First-principles data

Within DFT-PBE, Cd on the In site (next to 1 As and 3 Sb) in As1 In3 P1 Sb1 (P3m1, trigonal) (site fraction 1/12) (remark: doubtful: the moment doesn't fit the electron count, so bands are partly filled on this k-mesh) is found to have a net spin moment of the cell of 0.649 μB and a largest spin moment on one atom of 0.175 μB. an ordered In0.5Ga0.5Sb(11-20) slab (P3m1, trigonal) (6.7-Å-thick slab) was studied in DFT-PBEsol, where its electron affinity equals 4.45 eV. Within DFT-PBE, an ordered RuGe0.5Si0.5(001) slab (P21, monoclinic) (14.3-Å-thick slab) is found to have a work function of 4.53 eV. Within DFT-r2SCAN, a La1 Ni1 Si1 Zn1(100) slab (Cmmm, orthorhombic) (10.4-Å-thick slab) is found to have a density of states within about 0.2 eV of the Fermi level of 0.580 states/eV per atom. A neutral O vacancy in Ca2 O1 Sb2 Sr2 (Imm2, orthorhombic) (35-atom cell, chemical potentials of the pure elements) was studied in MACE-MPA-0 (machine-learned potential), where its formation energy equals 6.31 eV. Within DFT-PBE, Sn2CGe (R3m) is found to have a formation energy of 0.65 eV per atom. Within DFT (LDA), P substituting for N (site 3 of 6) in AlB5N6 (Cm) (1 in 24) is found to have a substitution energy of 4.92 eV. The (110) surface of HfSnS4 (Imma) (10.3 Å film) was studied in DFT-PBE, where its ionization potential equals 6.23 eV. As3 Ga6 P1 Sb2 (P1, triclinic) was studied in DFT-PBEsol, where its energy of mixing from Ga3As2Sb and Ga3P2Sb in the Imm2 structure equals 1.513 meV/atom. Within r2SCAN+D3(BJ), vanadium on the Mo site in ordered W0.5Mo0.5S2 (P-6m2, hexagonal) (site fraction 1/4) is found to have a substitution energy of 0.01 eV. Within HSE06@PBE, a sheet of orthorhombic GeS (Pnma) (2 layers) is found to have a computed band gap of 2.01 eV. As measured, GeS (Pnma) has a band gap of 1.6 eV (nanostructure, 60 layers, absorption edge). Within DFT-r2SCAN, N on the O site (site 1 of 6) in Nb1 O8 V3 (Pmm2, orthorhombic) (12.5% N-doped) is found to have a density of states within about 0.4 eV of the Fermi level of 0.281 states/eV per atom, a spin polarisation near the Fermi level of 36.88 %, a net spin moment of the cell of 1.577 μB and a largest spin moment on one atom of 0.892 μB. A neutral As vacancy in ordered InP0.5As0.5 (P-4m2, tetragonal) (periodic cell with 32 atoms) was studied in DFT-r2SCAN, where its net spin moment of the cell equals 0.915 μB and its largest spin moment on one atom equals 0.056 μB. A neutral Se vacancy (next to 1 Hf, 3 Se and 3 Zr) in ordered Hf0.5Zr0.5Se2 (R-3m, rhombohedral) (24-atom cell, chemical potentials of the pure elements) was studied in DFT-r2SCAN, where its formation energy equals 0.57 eV. Within DFT-PBE, Au1 Ca2 Pd3 Si4 (C222, orthorhombic) is found to have a volume of 18.1 Å³ per atom. A neutral Y vacancy (site 2 of 3) in B-type Y2O3 (periodic cell with 30 atoms) was studied in HSEsol, where its computed widest gap near the Fermi level equals 3.667 eV, its computed gap between filled and empty levels equals 0.219 eV, its net spin moment of the cell equals 3 μB and its largest spin moment on one atom equals 0.802 μB. In experiments on undoped Y2O3 (Ia-3), the band gap is 5.6 eV (approximate value). A neutral N vacancy (site 2 of 2) in delta-MoN (P63mc) (32-atom cell, N-rich) was studied in PET-MAD-S 1.6 (machine-learned potential), where its formation energy equals 2.22 eV. Within DFT-PBEsol, an ordered Mg0.25Cd0.75O(010) slab (Amm2, orthorhombic) (13.0-Å-thick slab) is found to have an electron affinity of 5.03 eV. Within DFT-PBEsol, a B1 Cs1 Se3(001) slab (P21/c, monoclinic) (8.9-Å-thick slab) is found to have an ionization potential of 4.56 eV. B on the N site (next to 6 Zr) in C1 Hf2 N3 Zr2 (R3m, rhombohedral) (site fraction 1/12) was studied in SevenNet-0 (machine-learned potential), where its substitution energy equals 1.97 eV. Ba on the Sr site in Co1 O4 Sr1 Y1 (I4mm, tetragonal) (site fraction 1/5) was studied in DFT-PBEsol, where its density of states within about 0.4 eV of the Fermi level equals 0.277 states/eV per atom. Within HSEsol, a Pb2 S3 Sn1(010) slab (Immm, orthorhombic) (8.8-Å-thick slab) is found to have a computed band gap of 1.00 eV. Within DFT-PBE, Hf on the Ti site in O3-NaTiO2 (14.3% Hf-doped) is found to have a lattice constant a of 3.028 Å, a lattice constant c of 16.69 Å, a mean distance from the doped site to its 6 nearest neighbours of 2.098 Å and a change in volume per atom of 2.581 %. Within DFT-PBE, O on the N site (next to 6 Ti) in Al2 Mo1 N2 Ti3 (P3m1, trigonal) (site fraction 1/8) is found to have a density of states within about 0.4 eV of the Fermi level of 0.524 states/eV per atom. Within DFT-PBEsol, Sn on the Al site (site 1 of 2) in ordered Ga0.6Al0.4N (Cm, monoclinic) (site fraction 1/6) is found to have a lattice constant a of 10.55 Å, a lattice constant b of 3.184 Å, a lattice constant c of 7.793 Å, a mean distance from the doped site to its 4 nearest neighbours of 2.095 Å and a change in volume per atom of 3.606 %. Within DFT-PBE, an ordered AlP0.5Sb0.5(11-20) slab (R3m, rhombohedral) (6.2-Å-thick slab) is found to have an ionization potential of 5.09 eV. A freestanding sheet of Ge1 Sb2 Se2 Te2 (R3m, rhombohedral) (1 layer thick) was studied in rVV10 (remark: doubtful), where its ionization potential equals 4.55 eV. Within PW91, the (001) surface of Na4IrO4 (I4/m) (9.4 Å film) (remark: doubtful: it includes the strain energy of another functional's geometry) is found to have a surface energy of 0.44 J/m². an Au1 Ca3(100) slab (Pnma, orthorhombic) (11.7-Å-thick slab) was studied in rev-vdW-DF2, where its work function equals 3.01 eV. Within PET-OMat-S (machine-learned potential), an O2 Zr1(100) slab (P42/nmc, tetragonal) (3.6-Å-thick slab) is found to have a surface energy of 0.81 J/m². As measured, O2 Zr1 (tetragonal, P42/nmc) has a mean surface energy of 0.9 J/m² (powder, nanostructure, surface enthalpy, nanocrystalline, area from XRD crystallite size, oxide melt solution calorimetry). A (111) film of La2MnGa6 (about 10 Å thick (on the ordered crystal's own axes), with Al for the outermost Ga) was studied in DFT-PBE, where its net magnetic moment equals 0.25 μB per atom. an ordered In0.25Ga0.25Al0.5P(010) slab (Cm, monoclinic) (4.0-Å-thick slab) was studied in PET-MAD-S 1.6 (machine-learned potential), where its surface energy equals 0.71 J/m².